NiWO4 (space group C2/m) was studied in DFT-r2SCAN, where its largest local spin magnetic moment μ$_{spin}$ equals 1.675 Bohr magnetons. Experiment gives NiWO4 (P2/c) an ordered moment of 2.25 μB (for Ni, by neutron diffraction, on a single crystal).